First-principles data

[r²SCAN+U] NaFeF4 (Cmcm): calculated energy band gap = 4.5 eV
[DFT (PBE)] CrVO(PO₄) (C2/c): calculated energy band gap = 0.1 eV
[r2SCAN meta-GGA] CaIn₂S₄ (R-3m): calculated energy band gap = 1.0 eV; vs experimental value: CaIn2S4 (Fd-3m): band gap = 1.98 eV
[HSE06 hybrid DFT] ZnTa₂O₆ (P2₁/c): calculated energy band gap = 4.6 eV; vs experimental value: ZnTa2O6 (Pbcn): band gap = 4.36 eV
[DD-RSH-CAM with spin-orbit coupling] BaAl2O(BO3)2 (R32): calculated energy band gap = 9.2 eV; vs experimental value: optical gap = 6.19 eV
[r²SCAN+rVV10] Li2MnN2 (I-4): calculated energy band gap = 0.0 eV
[DD-r²SCANH with spin-orbit coupling] Cu₂CdSiS₄ (I-42m): calculated energy band gap = 2.6 eV; vs experimental value: Cu2CdSiS4 (orthorhombic, Pmn21): band gap = 2.45 eV
[HSEsol] BaGa₂Se₄ (Cccm): calculated energy band gap = 2.8 eV
[r2SCAN meta-GGA] Zn2Mn7S9 (P3m1): calculated energy band gap = 1.9 eV
[HSE06 hybrid DFT] kesterite-type Ag₂ZnGeS₄: calculated energy band gap = 2.2 eV; vs experimental value: Ag2ZnGeS4 (phase not stated): band gap = 2.5 eV (powder)
[DFT (PBEsol)] Sm₅MgBi₃ (P6₃/mcm) (remark: 4f levels left out): calculated energy band gap = 0.0 eV
[HSE06 hybrid DFT] Sc₂Ti₂O₅Se₂ (I4/mmm): calculated energy band gap = 1.4 eV
[HSE06 hybrid DFT] NaBr2 (C2/m): calculated energy band gap = 3.0 eV
[DFT (PBE)] Ni(OH)Cl (R3m): calculated energy band gap = 1.4 eV
[HSE06 hybrid DFT] CuVSe₃ (Pnma): calculated energy band gap = 0.0 eV
[r²SCAN+rVV10] LiMgN (P4₂/mmc): calculated energy band gap = 2.8 eV; vs experimental value: LiMgN (alloy, Fm-3m): band gap = 3.2 eV (photoacoustic spectroscopy)
[HSE06 hybrid DFT] Cu₄SnS₅ (I-4): calculated energy band gap = 0.0 eV
[r2SCAN meta-GGA] CsF (F-43m): calculated energy band gap = 5.2 eV; vs experimental value: CsF (Fm-3m): band gap = 9.8 eV (single crystal, direct)
[HSE06 hybrid DFT] LiAgBi2Se4 (P-3m1): calculated energy band gap = 1.2 eV
[HSE06 hybrid DFT] SrMoO₄ (F-43m): calculated energy band gap = 6.1 eV
[HSE06 hybrid DFT] SrCaSi₂N₄ (I-4): calculated energy band gap = 5.0 eV
[r²SCAN+rVV10] Be₂H₂(NH₂)Br (C2): calculated energy band gap = 5.3 eV
[HSE06 hybrid DFT] Mg₂ZrI₆ (P2₁/m): calculated energy band gap = 0.5 eV
[HSE06 hybrid DFT] CaAl2ThO6 (P21/m): calculated energy band gap = 6.5 eV
[HSE06 hybrid DFT] Th₃Pt₃Bi₄ (I-43d): calculated energy band gap = 1.1 eV
[DFT (PBE)] KLi₂AlF₆ (C2/m): calculated energy band gap = 6.9 eV
[r²SCAN+rVV10] CdBrCl (P6₃mc): calculated energy band gap = 3.5 eV
[HSE06 hybrid DFT] CsCuUTe₃ (Cmcm): calculated energy band gap = 1.6 eV
[HSE06 hybrid DFT] CaLa2S4 (I-42d): calculated energy band gap = 3.0 eV; vs experimental value: CaLa2S4 (Th3P4 type, I-43d): band gap = 2.7 eV (powder)
[HSE06 hybrid DFT] NbTeBr₃ (P2/c): calculated energy band gap = 1.6 eV
[r2SCAN meta-GGA] SrMo₂Ge₂ (I4/mmm): calculated energy band gap = 0.0 eV
[HSE06 hybrid DFT] BaSb₂ (P2₁/m): calculated energy band gap = 0.0 eV